DFT results

PET-OMAD-S (machine-learned potential) gives Cd2Zn2PbGeO8 [Pmm2] (+3% shear deformation between [100] and [010]) a ΔE vs. the undeformed cell of 1.334 meV/atom and a shear component of the stress tensor of 1.115 GPa.

DFT-PBE predicts that Mg10TlAl [C2] has a formation energy per atom of 0.0 eV/atom.

DFT-r2SCAN predicts that InAl6PAs6 [Imm2] has a directional harmonic mean hole mass ⟨1/mh*⟩⁻¹ of 0.300 m_0.

WC predicts that TaO2Cl (tantalum dioxychloride) [P4/mmm] has a computed band-gap energy of 1.2 eV.

vdW-DF2 predicts that LaBiLu2O6 [P-3m1] has an effective mass of electrons of 0.53 m_0.

DFT (LDA) predicts that ordered InSb0.1P0.3As0.6 [P1] (+1.5% shear deformation between [001] and [100]) has a ΔE vs. the undeformed cell of 0.586 meV/atom and a shear component of the stress tensor of 0.490 GPa.

PET-OMAD-S (machine-learned potential) predicts that Ag2Te [Cmce] has a Hill-averaged shear modulus GH of 8.28 GPa, an E_VRH of 23.79 GPa, a ΔE relative to P21/c of 70.63 meV/atom, a Hill-averaged Poisson ratio of 0.437, a longitudinal acoustic velocity (polycrystalline average) of 2.991 km s⁻¹ and a transverse acoustic velocity vT in polycrystalline form of 0.997 km s⁻¹.

DFT (LDA) predicts that ordered MgGe0.5Si0.5N2 [Pc] (+1% [100] uniaxial strain) has a cell volume per atom of 11 Å³/atom.

optB88-vdW gives Sc3GaO6 [R3] (cell parameters taken from In3GaO6) a computed direct band gap of 4.199 eV.

TPSS gives ordered Si0.5Ge0.125Sn0.375 [P2] a formation energy per atom of 0.2 eV/atom.

PET-MAD-S 1.6 (machine-learned potential) predicts that YSc2InN4 [I-4m2] has a B0 of 183 GPa.

DFT-PBE predicts that ordered ZnS0.5Te0.5 [P6_3mc] (P3m1 ordered phase, 50% dissimilar pairs) has a density of 4.904 g cm⁻³ and an average nearest-neighbour interatomic distance of 2.441 Å.

Measurements on unstrained MgTiO3 (R-3) find a band gap of 3.7 eV (298 K). DFT-HSE06 gives MgTiO3 (magnesium metatitanate) [C2/m] ((001)-plane biaxial strain: +3%) a computed band-gap energy of 4.5 eV.

In the lab, unstrained ScRh (CsCl type, Pm-3m) shows a Debye temperature of 409 K (calorimetric, extrapolated to 0 K). DFT-r2SCAN gives ScRh [Pm-3m] (cell parameters taken from YRh) a Hill-averaged Poisson ratio of 0.272, a longitudinal acoustic velocity (polycrystalline average) of 4.064 km s⁻¹, a transverse acoustic velocity vT in polycrystalline form of 2.276 km s⁻¹ and a Debye temperature ΘD from the average sound velocity of 278.2 K.

Tersoff (force field) gives Ge3Si [P-3m1] (+1.6% uniaxial strain along [0001]) a ΔE vs. the undeformed cell of 2.734 meV/atom and a tension-positive uniaxial stress of 2.484 GPa.

When ZnGeN2 (Pna21) is measured, the volume is 11.40 Å³/atom (diffraction). PW91 predicts that ZnGeN2 [Pmc21] has a cell volume per atom of 12 Å³/atom.